formula & symmetry & case & functional & remark & result & measured \\
\hline
TiMoN & I$\bar{4}$m2 & - & DFT (PBEsol) & - & formation energy -0.95 eV per atom & - \\
barium disilicide & P$\bar{3}$m1 & constrained to the CaSi$_2$ lattice & DFT (r2SCAN) & - & density of states within about 0.2 eV of the Fermi level 0.349 states/eV per atom; mean Fermi velocity 6.221 10⁵ m/s; Drude plasma energy (mean over directions) 4.563 eV; Drude plasma energy (along c) 3.518 eV; resistivity times mean free path, ρλ (mean over directions) 17.53 10⁻¹⁶ Ω m²; resistivity times mean free path, ρλ (in the basal plane) 15.17 10⁻¹⁶ Ω m² & - \\
wurtzite cadmium sulfide & - & - & DFT (PBE) & - & volume 26.0 Å³ per atom & volume 25.12 Å³/atom (diffraction) \\
TaMo & Pm-3m & - & DFT (PBE) & doubtful & mean Fermi velocity 7.485 10⁵ m/s & - \\